DFT results

DFT (PBEsol) gives the (010) facet of ordered PtS0.5SeTe0.5 (Cm) (3.8-Å-thick slab) a VBM depth below vacuum of 4.83 eV.
DFT (PBEsol) predicts that the (100) surface of YSc2InN4 (I-4m2) (4.6 Å film) has a VBM depth below vacuum of 3.61 eV.
DFT (PBEsol) predicts that the (100) facet of HgGeSe2 (Pmn21) (3.9-Å-thick slab) has a VBM depth below vacuum of 5.53 eV.
Experimentally, the (001) surface of TiO2 (P42/mnm) has an ionisation energy of 7.57 eV (single crystal, (001) face, UPS work function plus XPS valence-band edge). HSE06 hybrid DFT gives the (001) surface of rutile TiO2 (P42/mnm) (7.4 Å film) a VBM depth below vacuum of 6.65 eV.
r2SCAN+D3(BJ)-ATM predicts that the (110) facet of ordered Mg0.2Zn0.8O (I4/mmm) (6.4-Å-thick slab) has a VBM depth below vacuum of 5.07 eV.
DFT-LDA gives a (010)-cut slab of Hg2ZnTe3 (t_film ≈ 13 Å, surface ∥ parent {110}_cubic, outermost Te → Se) a VBM depth below vacuum of 5.19 eV.
In the lab, GeSe (orthorhombic (GeS-type, Pnma)) shows an ionisation energy of 5.47 eV (photoemission). r2SCAN meta-GGA gives an ultrathin sheet of alpha-germanium monoselenide (1 monolayer) a VBM depth below vacuum of 4.58 eV.
PBE0@PBE predicts that the (110) facet of HfSnS4 (Imma) (7.8-Å-thick slab) has a VBM depth below vacuum of 7.17 eV.
HSE06@PBE predicts that the (10-10) facet of LuF3 (lutetium trifluoride) (P-3m1) (6.7-Å-thick slab) has a VBM depth below vacuum of 11.23 eV.
PBE0@PBE gives the (100) facet of ordered CdSe0.5Te0.5 (Pmn21) (8.9-Å-thick slab) a VBM depth below vacuum of 6.46 eV.
Experimentally, the (110) surface of GaP (F-43m) has an ionisation energy of 6.01 eV ((110) face). r2SCAN+rVV10 predicts that the (110) surface of zinc-blende GaP (F-43m) (11.7 Å film) has a VBM depth below vacuum of 5.57 eV.
DFT (PBEsol) gives the (001) facet of thenardite (anhydrous sodium sulfate) (9.3-Å-thick slab) a VBM depth below vacuum of 6.98 eV.
LAK predicts that an ultrathin sheet of SnSSe (C2/m) (3L) has a VBM depth below vacuum of 6.48 eV.
DFT (PBE) predicts that the (110) facet of SnHfO4 (I41md) (7.3-Å-thick slab) has a VBM depth below vacuum of 7.74 eV.
WC gives the (10-10) facet of LuSc2N3 (P-3m1) (11.2-Å-thick slab) a VBM depth below vacuum of 3.60 eV.
In experiments on AlN (P63mc), the ionisation energy is 9.5 eV (air-exposed epitaxial film, unchanged after sputter and anneal, synchrotron ARUPS). RPBE gives the (110) facet of 3C-aluminium nitride (4.7-Å-thick slab) a VBM depth below vacuum of 5.12 eV.